{"formula": "InBSb2", "sg": "R3m", "xc": "AM05", "cell volume per atom [Å³/atom]": 26}
{"formula": "GaAlNAs", "sg": "P3m1", "case": "(0001) biaxial strain, ε = -2%", "xc": "DFT-PBE", "cell volume per atom [Å³/atom]": 16}
{"formula": "TiReS3Se", "sg": "P3m1", "xc": "PBE+D3(BJ)", "cell volume per atom [Å³/atom]": 18}
{"formula": "CuBiO2", "sg": "P4mm", "case": "at 2 GPa", "xc": "MACE-MPA-0 (machine-learned potential)", "cell volume per atom [Å³/atom]": 15}
{"formula": "CoSi", "sg": "Pmmn", "xc": "PET-OMat-S (machine-learned potential)", "cell volume per atom [Å³/atom]": 11}
{"formula": "ZrCo2", "sg": "Fd-3m", "xc": "DFT (LDA)", "cell volume per atom [Å³/atom]": 13, "expt.": "volume 13.89 Å³/atom (diffraction)"}
{"formula": "YLiOTe", "sg": "P3m1", "xc": "DFT-PBEsol", "cell volume per atom [Å³/atom]": 21}
{"formula": "Cd5S4Te", "sg": "R3m", "case": "+1.5% axial strain in the [0001] direction", "xc": "DFT-PBEsol", "cell volume per atom [Å³/atom]": 27}